First-principles data

1. TiNiCu2 in F-43m: HSE volume 12 Å³ per atom
2. β-CuCNS in No. 160, under uniaxial strain of +0.8% in the [112̄0] direction: r²SCAN volume 17 Å³ per atom; vs observed: unstrained CuCNS (Pbca): volume 16.53 Å³/atom (diffraction)